Computed values

According to r2SCAN+rVV10, Ag$_2$PbMgS$_4$ (space group I$\bar{4}$, no. 82) has a density of 4.92 g/cm³, an energy above competing phases of 130 meV/atom and a cohesive energy of 3.46 eV/atom. According to r2SCAN, Sc4V6C9 (space group P2/m) has a volume of 10.6 Å³/atom. According to r2SCAN, Cr$_4$GaB$_4$ (space group Immm, no. 71) has a largest atomic moment of 1.17 μB, a magnetisation of 0.00 T, a size of the spin polarisation at Fermi level of 0.00 % and a lead of parallel spins over the best other order of -45 meV per magnetic atom. At the the study of a defect in HSE06 (on r2SCAN's structures) level, Nb on Hf's site in Hf3SnO8 (space group Pmmm) shows a dopant donor level below the conduction-band bottom, by HSE06 of 0.91 eV and a defect's deepest level by HSE06, from the nearer band edge of 0.91 eV. According to the study of adsorption in BEEF-vdW (on RPBE's structures), a (0001)-oriented RuIr$_3$Zn$_{12}$ surface (space group P$\bar{6}$m2, no. 187) has a spread of the adsorption energy of C over BEEF-vdW's ensemble of 0.28 eV, a spread of the adsorption energy of CH3 over BEEF-vdW's ensemble of 0.12 eV and a spread of the adsorption energy of C less that of CH3 over BEEF-vdW's ensemble of 0.27 eV. At the r2SCAN+rVV10 level, In2SbAs (space group I-42d) shows a computed band gap of 0.06 eV. In experiments on InAs0.50Sb0.50 (alloy, zinc blende, F-43m), the band gap is 0.11 eV (film, 5 K, magneto-infrared transmission). At the r2SCAN level, RbAcSiO$_4$ (space group Pnma, no. 62) shows a net moment of 0.00 μB/atom. According to HSE06, ordered CdSe$_{0.75}$S$_{0.25}$ (space group I$\bar{4}$2m, no. 121) has a computed band gap of 1.61 eV. At the HSE06 level, Y$_2$Be$_2$SiO$_7$ (space group P2$_1$, no. 4) shows a computed band gap of 6.49 eV. At the r2SCAN+rVV10 level, Sr$_2$La$_3$Ge$_3$ (space group P6$_3$/mcm, no. 193) (remark: the magnetic order is undecided) shows a largest atomic moment of 0.08 μB, a magnetisation of 0.05 T and a size of the spin polarisation at Fermi level of 21 %. According to r2SCAN, NaGe2N3 (space group Cmc21) has a bulk modulus of 152 GPa. At the r2SCAN+rVV10 level, GdIn$_{17}$SiSe$_8$S$_9$ (space group R3m, no. 160) shows a volume of 31.1 Å³/atom.